We ran HSE06 on strontium lanthanum gallium oxide (SrLaGaO4) [No. 63] and found that its V/N is 13.3 Å³ per atom.
Measurements on BaCr2O7 (C2/c) find a volume of 16.02 Å³/atom (diffraction). We ran r²SCAN+U on BaCr2O7 [C2/c] and found that its V/N is 16.0 Å³ per atom.
When sodium tin oxide (Na2Sn3O7) [No. 62] is calculated with HSE06, the V/N is 12.8 Å³ per atom.
When Sc6Sb5Se [No. 12] is calculated with r2SCAN, the V/N is 24.6 Å³ per atom.
When SrPtIn4 [Cmcm] is calculated with r²SCAN+rVV10, the V/N is 24.2 Å³ per atom.
When scandium platinum germanide (Sc2PtGe) [No. 11] is calculated with r2SCAN, the V/N is 19.1 Å³ per atom.
We ran r²SCAN+rVV10 on pyrochlore La2Hf2O7 [No. 227] and found that its V/N is 14.1 Å³ per atom.
Measurements on BN (P63/mmc) find a volume of 9.04 Å³/atom (diffraction). When h-BN [No. 194] is calculated with r²SCAN+rVV10, the V/N is 8.8 Å³ per atom.